First-principles data

Calculations on SiP₂O₇ [P6₃/m] (-2% isotropic strain within the (0001) plane) with DFT-PBEsol yield a strain normal to the (0001) plane of 0.587 %.
Calculations on Hf2NbSnS8 [P2/m] with rVV10 (remark: without LO-TO splitting) yield a top optical phonon of 326 cm-1.
Calculations on CoRu₆ [R3̄m] with DFT-PBEsol yield a net moment of 0.2 μB/atom.
With DFT-PBEsol, we obtain for TiNbBi [P4/nmm] a bulk modulus of 132 GPa.
With PET-OMat-S+D3(BJ) (machine-learned potential), we obtain for MgSc₂S₄ [R3̄m] (remark: without LO-TO splitting) a top optical phonon of 470 cm-1.
With DFT-PBEsol, we obtain for Hf₃InP [Cmcm] (uniaxial strain ε = +2.4% along [010]) a volume of 20 Å³/atom.
Calculations on RbLiTeBr4Cl2 [C2] with DD-r2SCANH yield a calculated smallest direct gap of 4.363 eV.
Calculations on Sn₄Cd₄Te₃Se₅ [Cmm2] (at the lattice parameters of Sn₄Zn₄Te₃Se₅) with r2SCAN+rVV10 yield a calculated band gap of 0.0 eV.
Calculations on NiTaF₆ [I4/mmm] with DFT-HSE06 (remark: doubtful) yield a calculated band gap of 1.0 eV.
With PET-OMAD-S (machine-learned potential), we obtain for Co₃Si [P6₃/mmc] (uniaxial strain ε = +1% along [0001]) a volume of 10 Å³/atom.
With PET-OMat-S (machine-learned potential), we obtain for Lu₂CoCuO₆ [R3̄] a lowest optical phonon at the zone centre (negative if imaginary) of 95.19 cm⁻¹.
With mBEEF, we obtain for HfTi₅Si₄ [P4/m] a density of states within about 0.2 eV of the Fermi level of 0.761 states/eV per atom.
Calculations on Pb₃STe₂ [Immm] (+1.5% isotropic strain within the (010) plane) with DFT-r2SCAN yield a volume of 33 Å³/atom.
Calculations on RhGe₂ [Fm3̄m] with AM05 yield an energy of formation of -0.3 eV/atom.
With PET-OMat-S (machine-learned potential), we obtain for La₆P₃As₂Bi [C2/m] a lowest optical phonon at the zone centre (negative if imaginary) of 53.25 cm⁻¹.
With DFT-r2SCAN, we obtain for CdGa₄As₄Se [R3m] (uniaxial strain ε = +1% along [112̄0]) an energy relative to the unstrained cell of 0.672 meV/atom and a uniaxial stress, positive in tension of 0.989 GPa.
Calculations on RTP (RbTiPO₅) (at p = 5 GPa) with DFT-PBEsol yield a static permittivity of 18. In experiments on RbTiPO5 (orthorhombic, Pna21) at ambient pressure, the static permittivity is 13 (single crystal, effective value).
Calculations on SeTe [C2/m] (-1% isotropic strain within the (001) plane) with optPBE-vdW yield a volume of 32 Å³/atom.
With DFT (LDA), we obtain for C₂H₆Br₂SSe [P2₁/c] (at p = 1.5 GPa) a calculated band gap of 2.1 eV.
Calculations on Heusler TiCo2Al [Fm-3m] with LAK (remark: doubtful) yield a density of states within about 0.2 eV of the Fermi level of 0.294 states/eV per atom, a mean Fermi velocity of 4.807 10⁵ m/s, a spin polarisation near the Fermi level of 88.54 % and a largest spin moment on one atom of 1.017 μB. Measurements on it find an ordered moment of 0.35 μB (for Co).
With PET-OMat-S (machine-learned potential), we obtain for LaFe₂Ga [P6₃/mmc] (at the lattice parameters of LaFe₂Si) a shear modulus (Hill average) of 31.92 GPa, a Young's modulus (Hill average) of 87.64 GPa, an elastic constant C11 of 233.4 GPa, an elastic constant C12 of 124.4 GPa, an elastic constant C13 of 59.12 GPa and an elastic constant C33 of 141.4 GPa.
With WC, we obtain for Mg2Cd2S3Se [C2] a calculated band gap of 1.8 eV.
With DFT-r2SCAN, we obtain for Sc₄ZrO [C2/c] (uniaxial strain ε = +4.5% along [100]) a longest distance from Sc to its first shell of neighbours of 2.313 Å and a mean transverse strain of -1.089 %.
With DFT (LDA), we obtain for HgB₂C₈N₈ [P3̄m1] a mean electron mass of 1.35 m_e.